{"compound": "B2 Ga1 N3", "space_group": "Imm2", "system": "C at the N position (C_N) (3-fold site), 1/15 substitution", "method": "DFT (PBEsol)", "calculated largest energy gap near the Fermi level [eV]": 2.548, "calculated HOMO-LUMO energy gap ΔEHL [eV]": 0.000}
{"compound": "rock-salt CaTe(1 1 0)", "system": "11.1 Å slab", "method": "LAK", "CBM depth below vacuum [eV]": 2.7, "measured": "CaTe (Fm-3m): electron affinity 3.53 eV (temperature dependence of conductivity and thermionic emission)"}
{"compound": "As3 B1 In2", "space_group": "P3m1", "system": "Ge at the B position (Ge_B), (0001) biaxial strain ε∥ = +3% (ordered-cell indexing), 1 of 4 sublattice sites", "method": "SevenNet-0 (machine-learned potential)", "remark": "doubtful: the cells may differ in a second way, such as a distortion that only some of them made, so their differences needn't come from the stated change", "substitution energy E_sub [eV]": -2.8}
{"compound": "C1 Si1", "space_group": "Iba2", "method": "DFT (r2SCAN)", "volumetric mass density [g/cm³]": 3.309, "mean NN distance [Å]": 1.758, "unit cell dimension a [Å]": 5.402, "b lattice parameter [Å]": 5.520, "c [Å]": 5.398, "average distance from Si to its 4 nearest neighbors [Å]": 2.027, "measured": "C1 Si1 (4H, P63mc): density 3.16 g/cm³"}
{"compound": "InAl2As3", "space_group": "P3m1", "system": "Sn substituting for Al (site 1 of 2), under -1% of biaxial strain in the (0001) plane ({111} on the underlying cubic axes), 1 in 8", "method": "LAK", "remark": "doubtful", "total magnetic moment per cell [μB]": 0.444, "highest spin moment of any atom [μB]": 0.084}
{"compound": "ordered Cd0.25Hg0.75I2", "space_group": "Pmm2", "method": "MACE-MPA-0+D3(BJ) (machine-learned potential)", "mean atomic volume [Å³/atom]": 40}
{"compound": "La1 Na1 O6 Ti1 Zr1", "space_group": "P2/m", "method": "PW91", "remark": "doubtful: it includes the strain energy of another functional's geometry", "E_mix (ref. NaLaTi2O6 and NaLaZr2O6, both Cmmm) [meV/atom]": 16.72}
{"compound": "Mo1 S8 V1 W2", "space_group": "Pmm2", "system": "Sb at the W position (Sb_W) (site 1 of 2), 1/4 substitution", "method": "MACE-MPA-0 (machine-learned potential)", "remark": "doubtful: it includes the strain energy of another functional's geometry", "substitution energy E_sub [eV]": 4.9}
{"compound": "Y2Al3As2", "system": "(001) film, about 14 Å thick (on the ordered crystal's own axes), with Sb for the outermost As", "method": "DFT (PBEsol)", "electronic density of states near the Fermi level (within about 0.2 eV) [states/eV per atom]": 0.322}
{"compound": "Co2 Fe3 Ni3", "space_group": "Pm", "method": "PET-OMat-S (machine-learned potential)", "mean atomic volume [Å³/atom]": 11}
{"compound": "2H-MoTe2", "space_group": "P63/mmc", "system": "2D sheet, 4L", "method": "vdW-DF-cx", "CBM depth below vacuum [eV]": 3.9, "measured": "MoTe2 (P63/mmc): electron affinity 4.14 eV (film, 5.6 nm, UPS valence edge combined with the Tauc gap)"}
{"compound": "Al4 Co2 Ni1 Pt1(1 1 0)", "space_group": "P4/mmm", "system": "9.9 Å slab", "method": "DFT (PBEsol)", "electronic density of states near the Fermi level (within about 0.2 eV) [states/eV per atom]": 0.593}
{"compound": "ordered BiSbSe0.5S0.5Te2", "system": "2D sheet", "method": "SevenNet-l3i5 (machine-learned potential)", "enthalpy of mixing from the two-dimensional end members BiSbSeTe2 and BiSbSTe2 of the same structure type [meV/atom]": -0.104}
{"compound": "In4 Li5", "system": "(0001)-oriented slab, ~9 Å slab cut parallel to {111} of the cubic parent structure, with Cd occupying the outermost Li sites", "method": "WC+SOC", "calculated band-gap energy [eV]": 0.0}
{"compound": "ordered Ba0.5Sr0.5HfO3", "space_group": "Fm-3m", "method": "DFT (PBE)", "Voigt–Reuss–Hill shear modulus [GPa]": 101.0, "aggregate Young's modulus Y (VRH) [GPa]": 250.8, "highest Gamma-point phonon wavenumber of the calculated cell [cm-1]": 816.5, "VRH Poisson's ratio": 0.241, "isotropic aggregate VP [km s⁻¹]": 6.170, "shear sound speed (polycrystalline) [km s⁻¹]": 3.603}
{"compound": "Ag1 Cu1 Ti2(1 1 0)", "space_group": "P4mm", "system": "6.7 Å slab", "method": "DFT (PBEsol)", "surface energy [J/m^2]": 1.9}